Calculated properties

* SbVO₄ (I4̄m2): PBEsol (remark: not the ground state) net magnetic moment μ 0.31 μ_B/atom
* molybdenum monoarsenide (I4₁md): PBEsol calculated density 8.918 g/cm3, average nearest-neighbor distance ⟨dNN⟩ 2.536 Å, a-axis length 3.327 Å, c-axis lattice parameter 11.50 Å, ⟨d⟩ from the Mo site to its 6 NNs 2.539 Å
* Ga₂InP₃ (P3m1), -2.25% (0001) biaxial strain, out-of-plane dimension fixed: HSE06@PBE theoretical band gap 1.87 eV
* HfNiCd (P-62m): PBE V/N 17.3 Å³/atom
* InGaN₂ (P3m1): PET-OMAD-S (machine-learned potential) C44 55.26 GPa
* MgTlH₃ (Pm3̄m): HSE06@PBE theoretical direct band gap 3.668 eV
* GeSi7 (P3m1): HSE06 theoretical band gap 1.04 eV
* AgInI₂ (I4/mcm), +2% equibiaxial strain in (110): r2SCAN a-axis length 8.428 Å, c-axis lattice parameter 7.825 Å, calculated density 5.698 g/cm3, average nearest-neighbor distance ⟨dNN⟩ 3.074 Å, shortest bond length from In to its first coordination sphere 3.628 Å, first-shell In bond distance (max.) 4.214 Å
* tin(IV) oxide (P6₃/mmc): r2SCAN+D3(BJ) (remark: doubtful: it includes the strain energy of another functional's geometry) heat of formation -1.37 eV atom⁻¹; vs observed: SnO2 (tetragonal, P42/mnm): formation enthalpy = -580.7 kJ/mol (298 K)
* CdZnS₂ (R3m), at the lattice parameters of CdZnSe₂: PBEsol (remark: without LO-TO splitting) highest-frequency Γ mode without LO–TO splitting 265 1/cm
* HfTi₃C₃N (R3m), -1.5% equibiaxial strain in (0001): PBE near-Fermi-level density of states (DOS, window half-width ≈ 0.2 eV) 0.183 states/eV per atom
* Y2CrSn8 (P4/mmm): PBE maximum local spin moment 2.810 μ_B
* ZnSnO₂ (P4mm): SevenNet-l3i5 (machine-learned potential) (remark: doubtful: it includes the strain energy of another functional's geometry) heat of formation -1.16 eV atom⁻¹
* B₃Nb₃N₈ (P6̄): PBEsol theoretical band gap 0.95 eV
* Cd₄SSeTe₂ (R3m): PBE heat of formation -0.51 eV atom⁻¹
* Ge3C5 (P-43m): PW91 CBM effective mass 0.35 m_0
* TiSn₃S₈, sheet, at the lattice parameters of ZrSn₃S₈: r2SCAN theoretical direct band gap 1.294 eV
* MoSeTe, sheet, +0.75% biaxial strain in its plane: CHGNet 0.3.0 (machine-learned potential) strain energy per atom 0.745 meV atom⁻¹, mean normal membrane stress (tension positive) 0.422 N/m
* GeTa₄C₄Sn (P3m1): MACE-MPA-0 (machine-learned potential) heat of formation 0.10 eV atom⁻¹
* orthorhombic perovskite barium metatitanate, -1.2% equibiaxial strain in (001): PBEsol V/N 12.6 Å³/atom; vs observed: unstrained BaTiO3 (Amm2): volume = 12.87 Å³/atom (diffraction)
* Cs₂K₂Mn₃O₆ (C2/m): r2SCAN maximum local spin moment 3.520 μ_B
* CsN₂ (I4/mmm): LDA V/N 23.1 Å³/atom
* disodium metasilicate (Cmc2₁), +2.4% equibiaxial strain in (010): PBEsol+D3 CBM effective mass 0.46 m_0
* MgZn₃O₄ (Amm2), -3.6% equibiaxial strain in (010): GW (G₀W₀@PBE) theoretical direct band gap 2.736 eV; vs observed: Mg0.25Zn0.75O (alloy, wurtzite, P63mc): band gap = 3.8 eV (film, 300 K, optical absorption)